Y₂LuAlO₆ (No. 148) by DFT (PBEsol) => static dielectric constant 18
C54 TiGe2 (Fddd), +1% biaxial strain in the (001) plane, other dimensions held by DFT (PBEsol) => lowest optical phonon at the zone centre (negative if imaginary) 88.69 cm⁻¹
LiAg$_{9}$ (P4/mmm) by MACE-MPA-0 (machine-learned potential) => volume 18 Å³ per atom
Al$_{2}$Ga$_{3}$P$_{3}$Sb$_{2}$ (Imm2) by PET-OMat-S (machine-learned potential) => lowest optical phonon at the zone centre (negative if imaginary) 50.43 cm⁻¹
Pt$_{2}$BaAs (I$\bar{4}$2d), [110] axis strained uniaxially by -1% by DFT (PBEsol) => energy relative to the unstrained cell 0.267 meV/atom, uniaxial stress, positive in tension -0.312 GPa
SnZrYC (P$\bar{6}$m2) by BEEF-vdW => volume 20 Å³ per atom
AlGa$_{3}$BSb$_{5}$ (Imm2) by DFT (PBEsol) => volume 26 Å³ per atom
epsilon-Ti$_{2}$N (P4$_{2}$/mnm) by RPA@r²SCAN => formation energy -1.3 eV per atom; vs experimental value: formation enthalpy -397.4 kJ/mol (handbook value quoted as experimental)
AgRbCs$_{2}$F$_{4}$ (Immm) by DFT (r2SCAN) => volume 23 Å³ per atom
Sr2Rh3Al (R-3m), on the lattice of Ca2Rh3Al by DFT (r2SCAN) => resistivity from phonons at 300 K (in the basal plane) 19.82 μΩ cm, resistivity from phonons at 300 K (along c) 16.32 μΩ cm, electron-phonon coupling constant λ 0.273, electrons' mean free path at 300 K 10.13 nm
InAg$_{2}$Au (Pmmm) by hybrid DFT (HSE06) => calculated band gap 0.0 eV
CaMgCd2O4 (Cmmm) by DFT (LDA) => electron effective mass 0.19 electron masses
TiLi$_{2}$MgSe$_{4}$ (I$\bar{4}$) by hybrid DFT (HSE06) => volume 25 Å³ per atom
Zn$_{2}$Ba$_{3}$ (P$\bar{3}$m1) by DFT (r2SCAN) => resistivity from phonons at 300 K (in the basal plane) 132.4 μΩ cm, resistivity from phonons at 300 K (along c) 140.8 μΩ cm, electron-phonon coupling constant λ 1.051, electrons' mean free path at 300 K 1.598 nm
NiLaCa$_{2}$Sr (P4/mmm) by DFT (PBEsol) => elastic constant C33 66.13 GPa, elastic constant C44 19.12 GPa, Poisson's ratio (Hill average) 0.252, longitudinal speed of sound in a polycrystal 3.856 km/s, transverse speed of sound in a polycrystal 2.221 km/s, elastic Debye temperature 225.2 K
In$_{2}$SnAu (Pm) by HSEsol (remark: doubtful: it relaxed to a cell whose proportions differ from the given one's by over 8%) => density of states within about 0.2 eV of the Fermi level 0.301 states/eV per atom, mean Fermi velocity 9.171 10⁵ m/s
Al$_{3}$MoTi$_{4}$ (I4/mmm) by DFT (r2SCAN) => formation energy -0.4 eV per atom
Ga$_{2}$CuAg (I4/mmm) by r²SCAN+D3(BJ)-ATM => resistivity times mean free path, ρλ (in the basal plane) 6.894 10⁻¹⁶ Ω m², resistivity times mean free path, ρλ (along c) 8.577 10⁻¹⁶ Ω m²
rock salt CaO (Fm$\bar{3}$m) by WC => calculated band gap 3.6 eV; vs experimental value: band gap 6.9 eV (direct, from optical data)
hcp Ni (P6$_{3}$/mmc) by WC+SOC => density of states within about 0.2 eV of the Fermi level 1.974 states/eV per atom, largest spin moment on one atom 0.638 μB; vs experimental value: Ni (Fm-3m): ordered moment 0.62 μB (for Ni, neutron scattering)
CoMn (Pm$\bar{3}$m), +3.6% (110) biaxial strain, out-of-plane dimension fixed by DFT (PBEsol) => density of states within about 0.2 eV of the Fermi level 0.913 states/eV per atom, mean Fermi velocity 3.093 10⁵ m/s, spin polarisation near the Fermi level 83.14 %, largest spin moment on one atom 2.839 μB, energy relative to the unstrained cell 42.91 meV/atom, mean in-plane stress, positive in tension 15.65 GPa
Sc2GeS4 (C2/m) by PET-MAD-S 1.6 (machine-learned potential) => volume 22 Å³ per atom
rock salt LaO, biaxially strained by +1.5% in the (001) plane by DFT (LDA) => calculated band gap 0.0 eV; vs experimental value: unstrained LaO (NaCl type, Fm-3m): band gap 0 eV (metallic, no gap)
InY$_{3}$N (Pm$\bar{3}$m), biaxially strained by +0.75% in the (001) plane by DFT (r2SCAN) (remark: without LO-TO splitting) => highest zone-center phonon 411 cm⁻¹